Relaxed structures from a DFT study of Mn on Cd's site in CdS (F-43m)

They can include metastable forms and reference structures, such as a clean host or a free molecule. Learned potentials proposed many of the starting structures, and made any amorphous part.

A periodic cell (Cd26MnS27, charge +3, net moment 2 μB), relaxed in HSE06:
54
Lattice="-8.8163 0 8.8163 0 8.8163 8.8163 -8.8163 8.8163 0" pbc="T T T"
Cd -2.945 2.943 0.021
Cd -5.872 5.882 0.036
Cd -5.863 2.96 2.931
Cd -2.952 0.052 2.966
Cd -0.033 2.944 2.962
Cd -8.772 5.875 2.964
Cd -5.867 8.783 2.958
S -4.407 4.422 4.408
S -7.345 7.343 4.44
S -10.287 10.285 4.428
Cd -5.865 0.055 5.851
Cd -8.792 2.942 5.858
Cd -2.952 2.964 5.883
Cd -11.748 5.881 5.882
Cd -5.875 5.866 5.899
Cd -0.046 5.876 5.854
Cd -8.822 8.83 5.893
Cd -2.945 8.791 5.859
S -10.288 7.336 7.348
S -7.366 4.387 7.364
S -4.407 7.359 7.359
S -13.227 10.275 7.357
S -7.351 10.278 7.354
S -10.279 13.229 7.356
Mn -8.82 0.018 8.816
Cd -5.87 2.944 8.784
Cd -8.814 5.896 8.817
Cd -2.945 5.881 8.78
Cd -11.736 8.83 8.807
Cd -5.895 8.827 8.825
Cd -8.815 11.768 8.816
S -16.269 10.132 10.213
S -10.146 16.284 10.192
S -10.263 4.384 10.266
S -7.344 7.339 10.286
S -13.217 7.352 10.278
S -10.283 10.277 10.283
S -4.399 10.273 10.275
S -13.22 13.221 10.281
S -7.352 13.225 10.282
Cd -11.75 5.864 11.737
Cd -5.885 5.882 11.748
Cd -8.808 8.827 11.737
Cd -11.749 11.764 11.749
S -10.284 7.348 13.2
S -13.228 10.27 13.223
S -7.345 10.287 13.207
S -16.166 13.221 13.233
S -10.284 13.222 13.217
S -13.226 16.158 13.226
Cd -14.696 11.764 14.698
S -10.179 10.143 16.234
S -13.234 13.224 16.17
S -16.294 16.286 16.268

A periodic cell (Cd26MnS27, charge +3, net moment 4 μB), relaxed in HSE06:
54
Lattice="-8.8163 0 8.8163 0 8.8163 8.8163 -8.8163 8.8163 0" pbc="T T T"
Cd -0.021 2.924 2.944
Cd -5.884 2.963 2.934
Cd -8.798 5.912 2.943
Cd -2.929 5.859 2.93
Cd -2.957 0.046 2.96
Cd -5.859 8.79 2.958
S -4.405 4.4 4.411
S -7.341 7.34 4.43
S -10.279 10.276 4.428
Cd -5.861 0.044 5.856
Cd -2.93 2.964 5.886
Cd -11.75 5.888 5.882
Cd -5.884 5.858 5.89
Cd -8.812 8.823 5.902
Cd -2.954 8.802 5.861
S -4.422 7.341 7.345
S -13.207 10.279 7.348
S -7.364 4.37 7.361
S -10.283 7.332 7.351
S -7.345 10.285 7.352
S -10.271 13.247 7.361
Cd -5.87 2.926 8.798
Cd -14.695 5.913 8.827
Cd -8.816 5.885 8.816
Cd -2.937 5.912 8.802
Cd -11.739 8.823 8.819
Cd -5.89 8.823 8.817
Cd -2.945 11.74 8.818
Cd -8.812 11.772 8.82
Mn -8.814 17.628 8.816
S -16.233 10.137 10.208
S -10.212 16.293 10.216
S -10.272 4.371 10.269
S -13.204 7.337 10.29
S -7.348 7.334 10.281
S -10.283 10.286 10.282
S -4.421 10.282 10.286
S -13.223 13.221 10.279
S -7.354 13.246 10.277
Cd -8.816 8.824 11.734
Cd -5.885 5.888 11.75
Cd -11.748 11.768 11.751
S -10.287 7.346 13.209
S -13.227 10.284 13.22
S -7.353 10.279 13.211
S -16.173 13.219 13.224
S -10.276 13.221 13.22
S -13.224 16.156 13.223
Cd -8.835 5.912 14.69
Cd -8.814 11.736 14.691
Cd -14.699 11.768 14.699
S -10.22 10.147 16.242
S -13.228 13.223 16.168
S -16.227 16.29 16.24

A periodic cell (Cd26MnS27, charge -1), relaxed in HSE06:
54
Lattice="-8.8163 0 8.8163 0 8.8163 8.8163 -8.8163 8.8163 0" pbc="T T T"
Cd -2.922 5.851 2.928
S -4.405 4.384 4.412
S -7.335 7.326 4.411
S -10.281 10.261 4.4
Cd -5.888 5.851 5.894
Cd -8.806 8.809 5.873
Cd -11.751 11.738 5.882
S -4.402 7.329 7.342
S -7.345 10.287 7.349
S -10.288 13.226 7.343
S -7.353 4.349 7.357
S -10.281 7.332 7.352
S -13.233 10.261 7.351
Mn -8.832 0.155 8.801
Cd -8.817 5.849 8.815
Cd -11.761 8.81 8.826
Cd -5.871 8.812 8.809
Cd -8.814 11.778 8.819
Cd -11.673 14.781 8.847
Cd -14.721 11.694 8.872
S -10.096 16.331 10.106
S -16.235 10.125 10.216
S -10.273 4.349 10.281
S -13.221 7.327 10.299
S -7.35 7.332 10.282
S -10.285 10.287 10.287
S -4.392 10.259 10.286
S -13.217 13.248 10.257
S -7.337 13.223 10.296
Cd -17.575 11.695 11.732
Cd -8.843 14.779 11.68
Cd -11.671 17.575 11.677
Cd -14.696 8.841 11.755
Cd -8.824 8.812 11.76
Cd -5.876 11.736 11.754
Cd -11.757 11.793 11.751
Cd -14.681 14.699 11.766
S -10.29 7.329 13.229
S -13.226 10.321 13.222
S -7.345 10.26 13.238
S -16.188 13.249 13.234
S -10.266 13.25 13.213
S -13.225 16.197 13.224
Cd -11.762 8.842 14.685
Cd -8.868 11.709 14.704
Cd -14.696 11.793 14.694
Cd -11.769 14.701 14.68
Cd -17.6 14.784 14.776
Cd -14.773 17.576 14.777
S -10.232 10.153 16.215
S -13.235 13.249 16.185
S -16.34 16.331 16.355
Cd -11.741 11.709 17.581
Cd -14.767 14.778 17.609

A periodic cell (Cd26MnS27, charge -1, net moment 4 μB), relaxed in HSE06:
54
Lattice="-8.8163 0 8.8163 0 8.8163 8.8163 -8.8163 8.8163 0" pbc="T T T"
Mn -8.815 8.811 0.003
Cd -2.924 0.004 2.927
Cd -5.875 2.938 2.939
Cd -8.814 5.889 2.929
Cd -2.946 5.884 2.942
S -4.407 4.4 4.409
S -7.343 7.345 4.408
S -10.281 10.28 4.412
Cd -5.892 0.004 5.888
Cd -8.819 2.934 5.889
Cd -2.942 2.937 5.878
Cd -11.757 5.885 5.875
Cd -5.872 5.883 5.874
Cd -8.812 8.818 5.88
S -7.346 4.41 7.347
S -10.287 7.345 7.347
S -4.403 7.345 7.346
S -7.341 10.282 7.347
S -10.284 13.214 7.348
S -13.227 10.28 7.351
Cd -11.741 2.936 8.814
Cd -5.892 2.935 8.818
Cd -14.705 5.89 8.816
Cd -8.816 5.887 8.816
Cd -2.927 5.889 8.816
Cd -11.758 8.818 8.818
Cd -5.874 8.818 8.815
Cd -8.816 11.751 8.816
S -16.217 10.238 10.234
S -10.238 16.205 10.241
S -10.285 4.412 10.288
S -13.228 7.347 10.288
S -7.344 7.345 10.287
S -10.289 10.282 10.287
S -4.404 10.28 10.284
S -13.226 13.223 10.281
S -7.346 13.214 10.286
Cd -8.816 2.938 11.747
Cd -14.706 8.834 11.744
Cd -5.875 5.885 11.755
Cd -8.82 8.819 11.752
Cd -11.756 11.764 11.754
S -10.287 7.346 13.226
S -13.223 10.286 13.226
S -7.35 10.28 13.223
S -16.165 13.226 13.225
S -10.282 13.223 13.227
S -13.223 16.168 13.225
Cd -8.819 5.892 14.704
Cd -11.743 8.834 14.706
Cd -14.693 11.765 14.694
S -10.229 10.235 16.22
S -13.22 13.224 16.168
S -16.208 16.207 16.211

A periodic cell (Cd26MnS27, charge +3, net moment 2 μB), relaxed in DD-RSH-CAM:
54
Lattice="-8.8163 0 8.8163 0 8.8163 8.8163 -8.8163 8.8163 0" pbc="T T T"
Cd -2.933 0.02 2.943
Cd -5.873 2.948 2.935
Cd -0.008 2.935 2.943
Cd -8.806 5.89 2.943
S -4.404 4.406 4.412
S -7.342 7.345 4.421
S -10.288 10.281 4.426
Cd -5.879 0.013 5.872
Cd -2.944 2.947 5.887
Cd -11.753 5.883 5.873
Cd -5.875 5.873 5.885
Cd -8.811 8.823 5.882
S -7.35 4.396 7.351
S -10.284 7.338 7.351
S -4.403 7.349 7.351
S -13.231 10.277 7.358
S -7.347 10.284 7.357
S -10.285 13.229 7.355
Cd -5.882 2.937 8.812
Cd -14.702 5.894 8.811
Cd -8.817 5.878 8.818
Cd -2.933 5.892 8.811
Cd -11.745 8.822 8.81
Cd -5.881 8.821 8.819
Cd -8.812 11.771 8.814
S -16.22 10.228 10.249
S -10.283 4.397 10.283
S -13.224 7.346 10.285
S -7.345 7.34 10.283
S -10.286 10.284 10.288
S -4.404 10.281 10.285
S -13.224 13.223 10.286
S -7.345 13.228 10.29
S -10.233 16.214 10.253
Cd -11.757 5.876 11.747
Cd -14.697 8.817 11.749
Cd -8.814 8.82 11.742
Cd -11.751 11.762 11.75
Cd -5.882 5.882 11.754
S -10.284 7.348 13.217
S -13.227 10.279 13.225
S -7.347 10.281 13.22
S -16.168 13.22 13.225
S -10.282 13.223 13.225
S -13.222 16.163 13.222
Cd -8.824 5.889 14.691
Cd -11.748 8.821 14.693
Cd -8.819 11.749 14.692
Cd -14.694 11.763 14.688
S -10.234 10.229 16.211
S -13.226 13.223 16.166
S -16.208 16.208 16.199
Mn -8.812 8.816 17.627
Cd -11.752 11.754 17.626

A periodic cell (Cd26MnS27, charge +2, net moment 3 μB), relaxed in DD-RSH-CAM:
54
Lattice="-8.8163 0 8.8163 0 8.8163 8.8163 -8.8163 8.8163 0" pbc="T T T"
Cd -2.951 0.03 2.949
Cd -5.888 2.96 2.929
Cd -8.812 5.906 2.944
Cd -2.931 5.862 2.932
Cd -5.868 8.807 2.949
Cd -8.824 11.742 2.942
S -4.406 4.401 4.411
S -7.341 7.341 4.42
S -10.281 10.284 4.423
Cd -5.868 0.025 5.864
Cd -2.928 2.961 5.889
Cd -11.752 5.884 5.881
Cd -5.884 5.861 5.886
Cd -8.813 8.82 5.895
Cd -2.943 8.816 5.872
Cd -5.881 11.765 5.884
S -4.416 7.345 7.346
S -7.356 4.372 7.354
S -10.281 7.332 7.351
S -13.213 10.282 7.352
S -7.349 10.291 7.351
S -10.275 13.252 7.356
Cd -14.69 5.907 8.817
Cd -8.818 5.868 8.817
Cd -2.942 5.907 8.81
Cd -11.738 8.819 8.82
Cd -5.892 8.822 8.817
Cd -14.691 11.741 8.807
Cd -2.942 11.739 8.809
Cd -8.811 11.775 8.82
Mn -8.816 17.622 8.812
S -10.281 4.373 10.278
S -13.213 7.341 10.29
S -7.351 7.333 10.281
S -16.201 10.217 10.252
S -10.28 10.292 10.283
S -4.416 10.284 10.283
S -13.223 13.221 10.279
S -7.349 13.251 10.282
S -10.252 16.223 10.259
Cd -8.816 8.821 11.741
Cd -5.883 5.885 11.751
Cd -11.748 11.764 11.752
S -10.287 7.345 13.217
S -13.226 10.282 13.222
S -7.35 10.284 13.218
S -16.169 13.22 13.224
S -10.278 13.223 13.221
S -13.223 16.16 13.223
Cd -8.817 5.907 14.688
Cd -8.825 11.738 14.691
S -10.249 10.218 16.203
S -13.226 13.222 16.169
S -16.189 16.22 16.195

A periodic cell (Cd26MnS27, charge +1, net moment 4 μB), relaxed in DD-RSH-CAM:
54
Lattice="-8.8163 0 8.8163 0 8.8163 8.8163 -8.8163 8.8163 0" pbc="T T T"
Cd -2.923 0.005 2.928
Cd -8.814 5.888 2.932
Cd -2.948 5.889 2.941
S -4.407 4.393 4.409
S -7.342 7.344 4.402
S -10.277 10.277 4.403
Cd -5.893 0.005 5.888
Cd -8.821 2.942 5.89
Cd -11.756 5.889 5.878
Cd -5.869 5.889 5.874
Cd -0.004 5.889 5.884
Cd -8.81 8.818 5.88
Cd -11.756 11.749 5.878
S -7.344 4.407 7.346
S -10.286 7.345 7.349
S -4.394 7.344 7.345
S -7.34 10.281 7.346
S -10.285 13.213 7.346
S -13.235 10.277 7.353
Cd -11.74 2.942 8.81
Cd -5.891 2.944 8.822
Cd -8.816 5.886 8.816
Cd -11.761 8.818 8.82
Cd -5.872 8.818 8.812
Cd -8.816 11.752 8.816
Cd -11.741 14.706 8.817
Cd -5.891 14.705 8.815
Mn -8.813 17.62 8.819
S -16.207 10.249 10.243
S -10.286 4.407 10.289
S -13.237 7.345 10.289
S -7.345 7.345 10.285
S -10.291 10.281 10.288
S -4.396 10.277 10.281
S -13.224 13.225 10.28
S -7.346 13.214 10.287
S -10.245 16.189 10.252
Cd -8.811 2.943 11.744
Cd -14.708 8.843 11.744
Cd -5.876 5.889 11.754
Cd -8.823 8.818 11.752
Cd -5.876 11.749 11.754
Cd -11.756 11.767 11.755
S -10.29 7.344 13.231
S -13.222 10.284 13.226
S -7.354 10.277 13.23
S -16.167 13.225 13.224
S -10.28 13.224 13.228
S -13.224 16.169 13.225
Cd -11.739 8.843 14.707
Cd -14.693 11.767 14.694
S -10.237 10.246 16.211
S -13.222 13.224 16.17
S -16.202 16.189 16.199

A periodic cell (Cd26MnS27, net moment 5 μB), relaxed in DD-RSH-CAM:
54
Lattice="-8.8163 0 8.8163 0 8.8163 8.8163 -8.8163 8.8163 0" pbc="T T T"
Cd -2.929 0.005 2.933
Cd -5.875 2.942 2.937
Cd -8.814 5.886 2.936
Cd -2.944 5.885 2.939
S -4.407 4.403 4.409
S -7.345 7.346 4.409
S -10.282 10.283 4.412
Cd -5.887 0.005 5.883
Cd -8.815 2.938 5.886
Cd -2.941 2.942 5.879
Cd -11.755 5.884 5.877
Cd -5.873 5.885 5.876
Cd -8.814 8.821 5.879
S -7.346 4.411 7.347
S -10.286 7.346 7.348
S -4.402 7.346 7.347
S -13.227 10.283 7.35
S -7.343 10.282 7.348
S -10.284 13.218 7.349
Cd -11.74 2.936 8.812
Cd -5.891 2.939 8.819
Cd -14.7 5.886 8.813
Cd -8.817 5.886 8.816
Cd -2.932 5.887 8.819
Cd -11.759 8.821 8.816
Cd -5.874 8.821 8.816
Cd -8.816 11.755 8.816
Mn -8.813 17.617 8.819
S -10.285 4.41 10.287
S -13.229 7.346 10.287
S -7.345 7.346 10.286
S -16.201 10.253 10.252
S -10.288 10.282 10.286
S -4.403 10.283 10.285
S -13.226 13.221 10.285
S -7.347 13.219 10.285
S -10.256 16.185 10.262
Cd -8.817 2.939 11.747
Cd -14.705 8.832 11.747
Cd -5.878 5.885 11.755
Cd -8.819 8.821 11.753
Cd -11.755 11.762 11.755
S -10.286 7.346 13.224
S -13.223 10.283 13.226
S -7.348 10.283 13.223
S -16.164 13.221 13.224
S -10.282 13.221 13.228
S -13.223 16.163 13.225
Cd -8.819 5.886 14.696
Cd -11.742 8.832 14.703
Cd -14.694 11.763 14.694
S -10.242 10.25 16.201
S -13.22 13.22 16.166
S -16.191 16.185 16.188

A periodic cell (Cd26MnS27, charge -1), relaxed in DD-RSH-CAM:
54
Lattice="-8.8163 0 8.8163 0 8.8163 8.8163 -8.8163 8.8163 0" pbc="T T T"
Cd -2.941 5.869 2.936
S -4.406 4.386 4.41
S -7.333 7.336 4.415
S -10.28 10.28 4.404
Cd -5.873 5.868 5.882
Cd -8.81 8.816 5.868
Cd -11.753 11.74 5.882
S -7.343 4.391 7.343
S -4.402 7.342 7.339
S -7.341 10.285 7.343
S -10.285 13.216 7.344
S -10.279 7.342 7.354
S -13.231 10.276 7.354
Mn -8.819 0.043 8.814
Cd -8.816 5.856 8.816
Cd -11.764 8.816 8.825
Cd -5.867 8.817 8.809
Cd -8.815 11.768 8.817
Cd -11.697 14.752 8.836
Cd -14.727 11.724 8.856
S -16.214 10.219 10.235
S -10.186 16.226 10.208
S -10.288 4.391 10.292
S -13.227 7.341 10.296
S -7.352 7.343 10.28
S -10.289 10.286 10.293
S -4.397 10.276 10.281
S -13.213 13.239 10.262
S -7.343 13.215 10.293
Cd -14.724 8.846 11.731
Cd -17.588 11.724 11.725
Cd -8.837 14.738 11.717
Cd -11.698 17.599 11.702
Cd -8.821 8.818 11.765
Cd -5.876 11.74 11.752
Cd -11.764 11.781 11.76
Cd -14.682 14.701 11.756
S -10.296 7.337 13.221
S -13.225 10.281 13.225
S -7.349 10.281 13.231
S -16.173 13.239 13.226
S -10.276 13.237 13.224
S -13.224 16.184 13.225
Cd -11.727 8.847 14.716
Cd -8.861 11.726 14.722
Cd -14.687 11.781 14.687
Cd -17.61 14.741 14.734
Cd -11.768 14.7 14.691
Cd -14.748 17.601 14.747
S -10.235 10.22 16.211
S -13.236 13.239 16.188
S -16.258 16.228 16.242
Cd -11.723 11.725 17.591
Cd -14.752 14.751 17.614

A periodic cell (Cd26MnS27, charge -1, net moment 6 μB), relaxed in DD-RSH-CAM with forces of up to 0.10 eV/Å left:
54
Lattice="-8.8163 0 8.8163 0 8.8163 8.8163 -8.8163 8.8163 0" pbc="T T T"
Cd -5.883 5.884 0.002
Mn -8.815 8.81 0.003
Cd -2.93 0.006 2.933
Cd -5.874 2.938 2.939
Cd -8.812 5.884 2.935
Cd -2.946 5.883 2.942
S -4.407 4.4 4.409
S -7.343 7.345 4.41
S -10.281 10.281 4.414
Cd -5.886 0.006 5.882
Cd -8.816 2.94 5.883
Cd -2.942 2.937 5.878
Cd -11.756 5.886 5.875
Cd -5.871 5.882 5.873
Cd -0.005 5.887 5.883
Cd -8.812 8.818 5.881
S -7.346 4.413 7.346
S -10.286 7.346 7.347
S -4.405 7.345 7.346
S -7.341 10.282 7.347
S -10.284 13.213 7.348
S -13.225 10.281 7.35
Cd -11.746 2.941 8.817
Cd -5.886 2.94 8.816
Cd -8.816 5.887 8.816
Cd -2.932 5.884 8.813
Cd -11.757 8.818 8.817
Cd -5.875 8.818 8.815
Cd -8.816 11.75 8.816
S -10.285 4.415 10.289
S -13.226 7.347 10.288
S -7.344 7.346 10.287
S -16.199 10.256 10.252
S -10.289 10.282 10.286
S -4.406 10.281 10.284
S -13.226 13.223 10.285
S -7.346 13.213 10.286
S -10.255 16.187 10.258
Cd -14.7 8.831 11.749
Cd -8.819 2.943 11.752
Cd -5.875 5.886 11.755
Cd -8.82 8.818 11.751
Cd -11.755 11.763 11.753
S -10.288 7.346 13.224
S -13.223 10.289 13.226
S -7.349 10.281 13.221
S -16.162 13.226 13.225
S -10.285 13.223 13.227
S -13.223 16.165 13.225
Cd -11.748 8.83 14.7
Cd -14.694 11.764 14.695
S -10.247 10.253 16.202
S -13.22 13.224 16.164
S -16.191 16.189 16.193
